1. HfSn2 (P6222): r2SCAN meta-GGA electronic density of states near the Fermi level (within about 0.4 eV) 0.382 states/eV per atom
2. LaIr3B2 (P6/mmm): GGA-PBEsol average volume per atom 14 Å^3/atom [expt.: volume 13.82 Å³/atom (diffraction)]
3. Al2InN3 (Cmc21, No. 36), V_{Al}⁰ center (site 1 of 2), relative to the pure elements, supercell of 24 atoms: GGA-PBE (remark: doubtful: it includes the strain energy of another functional's geometry) formation enthalpy 8.7 eV
4. Ge3N8Si3 (R-3m, No. 166), Ge_{Si}⁰ center (4-fold site), relative to the pure elements, supercell of 28 atoms: PBE+D3(BJ) (remark: doubtful: it includes the strain energy of another functional's geometry) formation enthalpy 1.9 eV
5. CoCuNi (P3m1, No. 156), (11-20)-oriented surface, 4.9 Å thin film: GGA-PBEsol electronic density of states near the Fermi level (within about 0.2 eV) 1.171 states/eV per atom, spin polarization near the Fermi level -69.13 %, maximum local spin moment 1.847 Bohr magnetons
6. silver (Ag), (001) slab, ca. 12 Å thick, outermost silver exchanged for copper: revPBE electronic density of states near the Fermi level (within about 0.2 eV) 0.286 states/eV per atom
7. C2CrTa (P-6, No. 174): PET-OMat-S (machine-learned potential) ΔEf 0.1 eV atom⁻¹
8. SSe2Zn3 (P63mc, No. 186), (10-10)-oriented surface, 10.3 Å thin film: GGA-PBE average nearest-neighbor distance 2.376 Å, slab thickness d between the centres of the outermost atoms 8.594 Å, minimum nearest-neighbour distance 2.225 Å